Calculated properties

crystal  symmetry  experiment  method  result
SrPd₂AuSb  P4/nmm  -  PBE  density 8.97 g/cm³; energy above competing phases 40 meV/atom; cohesive energy 3.58 eV/atom; states at Fermi level 0.51 per eV per atom
NaZn₄As₃  R3̄m  -  r2SCAN+rVV10  computed least direct gap 0.43 eV
Th₅Ir₂In₄  Pbam  -  r²SCAN  density 11.45 g/cm³; cohesive energy 5.56 eV/atom; states at Fermi level 0.575 per eV per atom
BiF₃  Ama2  -  HSE06  computed band gap 6.77 eV
Zr4As5S3  P4mm  -  PBE  density 6.16 g/cm³; energy above competing phases 62 meV/atom; cohesive energy 5.13 eV/atom; states at Fermi level 0.35 per eV per atom
Fe₂CuGe₂  Pmma  -  PBE  magnetic moment 0.00 μB per atom
ZrO₂  P6₃/mmc  ZrO2 (P21/c): volume = 11.74 Å³/atom (diffraction)  PBE  volume 10.7 Å³ per atom
Tl3MgOF5  I4mm  -  r²SCAN  magnetic moment 0.00 μB per atom